First-principles data

Task: estimate the GGA-PBE result for SnSi3O8 (space group C2).
Answer: hole effective mass (harmonic mean over directions) 3.178 m0

Q: What does r2SCAN meta-GGA give for monoclinic ordered Si₀.₂₅Ge₀.₇₅O₂ (space group C2, monoclinic) (+1% uniaxial strain along [010])?
A: The cell parameter a is 7.028 Å, the unit-cell parameter b is 7.113 Å, the lattice parameter c is 7.014 Å, the crystallographic density Dx is 3.542 g/cm3, the average nearest-neighbor distance ⟨dNN⟩ is 1.694 Å and the shortest O–neighbor distance in the first coordination shell is 1.622 Å.

Task: estimate the SevenNet-0 (machine-learned potential) result for orthorhombic Sr₆SiGeO₂ (space group Pmma, orthorhombic) (+0.8% biaxial strain in the (001) plane).
Answer: strain energy per atom 0.726 meV per atom and average of the two in-plane principal stresses (tension taken as positive) 0.547 GPa

Q: What does PBE+D3(BJ) give for cubic Cd₃Na₂Te₄ (space group P-43m, cubic)?
A: The effective mass of electrons is 0.11 m0.

Task: estimate the optB86b-vdW result for monoclinic Mo₃WS₆Se₂ (space group Pm, monoclinic).
Answer: hole effective mass (harmonic mean over directions) 0.744 m0

Task: estimate the AM05 result for trigonal NbVC (space group P3m1, trigonal).
Answer: heat of formation -0.48 eV atom⁻¹

Q: What does GGA-PBE give for NaMgBO3 (space group C2/c) (remark: without LO-TO splitting)?
A: The ω_max(Γ) is 1219 1/cm.

Task: estimate the revPBE+D3(BJ) result for trigonal AgSbOTe (space group P3m1, trigonal) (at 4 GPa).
Answer: electronic density of states near the Fermi level (within about 0.4 eV) 0.409 states/eV per atom

Task: estimate the GGA-PBEsol result for rock-salt PbTe (space group Fm-3m) (-1.2% uniaxial strain along [001]) (remark: doubtful).
Answer: average ε∞ 32.18 and long-wavelength refractive index n∞ averaged over polarisation directions 5.673
Experiment gives unstrained PbTe (Fm-3m) a refractive index of 5.5 (infrared, over 3.5-40 um). Experiment gives unstrained PbTe (rock-salt, Fm-3m) an electronic permittivity of 32.6.

Q: What does GGA-PBEsol give for cubic Fe₂MnO₄ (space group Fd-3m, cubic)?
A: The heat of formation is -1.33 eV atom⁻¹.
As measured, it has a formation enthalpy of -1228.8 kJ/mol (cubic, 298 K).

Q: What does SCAN give for rock-salt TiN (space group Fm-3m)?
A: The volume per atom is 9.5 Å³/atom.
When it is measured, the volume is 9.51 Å³/atom (diffraction).

Task: estimate the GGA-PBE result for rhombohedral AlGa₂InO₆ (space group R3, rhombohedral) (+1.5% uniaxial strain along [0001]).
Answer: calculated Eg^dir 2.720 eV

Task: estimate the HSE06 hybrid DFT result for a two-dimensional crystal of HfSeTe.
Answer: calculated energy gap 0.19 eV

Q: What does PET-OMat-S (machine-learned potential) give for monoclinic Pt₂IrPd₃Ge₃ (space group Pm, monoclinic) (-3% biaxial strain in the (010) plane)?
A: The strain energy per atom is 15.60 meV per atom and the average of the two in-plane principal stresses (tension taken as positive) is -5.863 GPa.

Task: estimate the GGA-PBE result for cubic PbCs₂F₆ (space group Fm-3m, cubic).
Answer: static k value 8.4

Task: estimate the MACE-MPA-0 (machine-learned potential) result for tetragonal TiMnCu₂S₄ (space group I-42m, tetragonal) (remark: not the ground state).
Answer: wavenumber of the lowest-lying optical phonon at the Brillouin zone centre (negative if imaginary) 60.58 1/cm